Calculations on a substitutional S impurity at the P site (SP) in trigonal Ti4CP2N in P-3m1 (1 in 8) with HSE12s yield an electronic DOS in a window of about ±0.4 eV centered on the Fermi energy of 0.289 states/eV per atom.
With DFT (r2SCAN), we obtain for a substitutional W impurity at the Ta site (WTa) in cubic Ta3Mn in Pm-3n (1 in 24) an electronic DOS in a window of about ±0.4 eV centered on the Fermi energy of 0.962 states/eV per atom.
Calculations on RuI3 in P63/mcm with GAM yield an electronic DOS in a window of about ±0.4 eV centered on the Fermi energy of 0.964 states/eV per atom.
Calculations on tetragonal Ti5Pd3 in P4/mmm with MS1 yield an electronic DOS in a window of about ±0.4 eV centered on the Fermi energy of 0.856 states/eV per atom.
Measurements on MnPd2Sn (Fm-3m) find an ordered moment of 4.23 μB (for Mn, magnetic and neutron diffraction study). With DFT (PBEsol), we obtain for MnPd2Sn in Fm-3m an electronic DOS in a window of about ±0.4 eV centered on the Fermi energy of 0.479 states/eV per atom, a spin polarization ratio near the Fermi energy of -21.21 % and a highest spin magnetic moment among all atomic sites of 3.950 μ_B.
With DFT (r2SCAN), we obtain for P substituting for N in Ti3ZnN in Cmcm (1 in 6) an electronic DOS in a window of about ±0.4 eV centered on the Fermi energy of 0.642 states/eV per atom.
With hybrid DFT (HSE06), we obtain for a neutral C interstitial defect (C_i) in tetragonal ZrPd14Au in P4/mmm (32-atom cell) an electronic DOS in a window of about ±0.4 eV centered on the Fermi energy of 0.559 states/eV per atom.
With rev-vdW-DF2, we obtain for Se substituting for S (next to 1 Mo and 2 Re) in NbMo2ReS8 in Pmm2 (1 in 16) (remark: doubtful: the cells may differ in a second way, such as a distortion that only some of them made, so their differences needn't come from the stated change) an electronic DOS in a window of about ±0.4 eV centered on the Fermi energy of 0.364 states/eV per atom.